DFT results

[r²SCAN+rVV10] Mg2SnTe4 (100) surface (#82): surface energy = 0.43 J/m2
[r2SCAN] Hf7Mo9Si8 (101) surface (#6): surface energy = 2.48 J/m2
[r2SCAN] VMoC (#156): density = 7.57 g/cm³, energy above competing phases = 72 meV/atom, cohesive energy = 6.33 eV/atom, states at Fermi level = 0.47 per eV per atom
[r²SCAN+U] KMo2(PO4)3 (#5): volume = 13.9 Å³/atom
[r²SCAN+rVV10] GaTi2VO8 (Pc), (010) surface, atoms: as cut: semilocal ionisation energy = 6.99 eV, semilocal electron affinity = 4.77 eV
[HSE06] In4GaTe5 (Cmcm): calculated least direct gap = 1.15 eV, calculated band gap with spin-orbit coupling = 0.90 eV
[r²SCAN+rVV10] SnGe4Si (210) surface (#86): ionization energy = 4.86 eV
[r²SCAN+rVV10] Ag2HgSiTe2Se2 (C2): shear modulus = 12 GPa, Young's modulus = 32 GPa
[r2SCAN] ScTi5N4 (#12): shear modulus = 134 GPa, Young's modulus = 330 GPa
[r²SCAN+rVV10, without spin-orbit coupling, averaged at 300 K, over all directions] SrFe2OS2 (#59): mean hole mass = 6.33 mₑ
[r2SCAN] Rh3InAl2 (P4/mmm): shear modulus = 95 GPa, Young's modulus = 245 GPa
[r2SCAN] SmMnSi2 (#63) (remark: 4f moments left out): largest atomic moment = 3.10 μB, magnetisation = 0.00 T, size of the spin polarisation at Fermi level = 0.00 %, lead of parallel spins over the best other order = -44 meV per magnetic atom; vs experimental value: saturation moment per atom 0.475 μB (powder, 4.2 K, magnetisation extrapolated to infinite field)
[r2SCAN] HfNTe (0001) surface (#166): work function = 5.26 eV
[r2SCAN] Ca7Sc2O10 (P-1): bulk modulus = 118 GPa
[r2SCAN] Fe5Pt3 (#65): net magnetic moment = 2.06 μB/atom
[PET-OMAD, anharmonic (SCPH), static frequency at 300 K, on a structure that the potential relaxed and DFT didn't] AgPN2 (#122), temperature: 300: static frequency of the lowest optical mode at Γ at 300 K by SCPH in a learned potential = 91 cm⁻¹